First-principles data

According to PBEsol, Al4CdMgO8 (F-43m) (remark: doubtful) has a directionally averaged hole effective mass (harmonic mean) of 1.067 m_e. At the PBEsol+U level, BaPbSn2O6 (Amm2) shows an effective mass of electrons of 0.21 m_e. According to PBE, Hf2TaY (Pmm2) (-0.8% isotropic strain within the (001) plane) has an average volume per atom of 23 Å³ per atom. According to PBEsol, Al8Fe4Gd (I4/mmm) ((001) in-plane biaxial strain of -2.4%, no out-of-plane cell relaxation) has a magnetic moment per atom of 0.9 μB per atom. At the r2SCAN level, Pb5Se2Te3 (C2/m) (remark: doubtful) shows a directionally averaged hole effective mass (harmonic mean) of 0.114 m_e. At the rSCAN level, Cu2Ni (Immm) shows an average DOS within approximately ±0.2 eV of the Fermi level of 0.532 states/eV per atom and a mean Fermi velocity ⟨vF⟩ of 4.970 10⁵ m/s. At the PBEsol level, zinc silicon nitride (ZnSiN2) (P3m1) (+0.75% isotropic strain within the (0001) plane) shows a strain energy Es of 1.492 meV/atom and a mean biaxial stress (tension positive) of 2.916 GPa. At the r²SCANh level, Cl8ScTa (P2) shows a theoretical min. direct gap of 3.118 eV. According to PET-OMAD-S (machine-learned potential), Cl4IRb5 (P4/mmm) (remark: without LO-TO splitting) has a highest phonon wavenumber at q = 0 (without LO–TO splitting) of 160 cm^-1. At the PBEsol level, zirconium monosilicide (ZrSi) (Cmmm) shows a unit-cell parameter a of 3.887 Å, a b of 4.669 Å, a length of lattice vector c of 3.848 Å, a calculated density of 5.673 g/cc and an average nearest-neighbor distance ⟨dNN⟩ of 2.735 Å. Measurements on ZrSi (FeB type, Pnma) find a density of 5.66 g/cm³. According to PBEsol, MoSn2 (P6222) (remark: without LO-TO splitting) has a highest phonon wavenumber at q = 0 (without LO–TO splitting) of 213 cm^-1. At the PBEsol level, hexagonal cesium cadmium bromide (uniaxial strain ∥ [0001]: +1%) shows a lowest optical phonon frequency at Γ (imaginary shown as negative) of 18.72 cm^-1, a mean high-frequency relative permittivity of 3.549, a static refractive index n(0) averaged over directions of 1.884 and an extraordinary minus ordinary refractive index of 0.047. In experiments on unstrained CsCdBr3 (P63/mmc), the refractive index is 1.76 (at 1000 nm, quoted in a review table). According to PBEsol, Ga2O7Zn4 (P63/mmc) (uniaxial strain ∥ [11-20]: +1.5%) has a strain averaged over the two transverse directions of -0.569 %. At the PBEsol level, Co3Ru (C2/m) (remark: doubtful: it includes the strain energy of another functional's geometry) shows an E_form of 0.2 eV/atom. At the rev-vdW-DF2 level, NiCl2 (P-3m1) shows a largest single-site spin moment (m_max) of 1.423 μ_B. Measurements on NiCl2 (CdCl2 type, R-3m) find an ordered moment of 2.11 μB (for Ni). At the PBEsol level, rock-salt TaC (Fm-3m) shows a stiffness matrix element C44 of 181.9 GPa, a Hill-averaged Poisson ratio of 0.229, a longitudinal sound speed in the polycrystalline material of 6.679 km/s, an isotropic aggregate VS of 3.960 km/s and a θD from the mean sound velocity of 587.6 K. When it is measured, the C44 is 153 GPa (B1, single crystal, ultrasonics), the Poisson's ratio is 0.24 (298 K) and the Debye temperature is 616 K (NaCl type, calorimetric).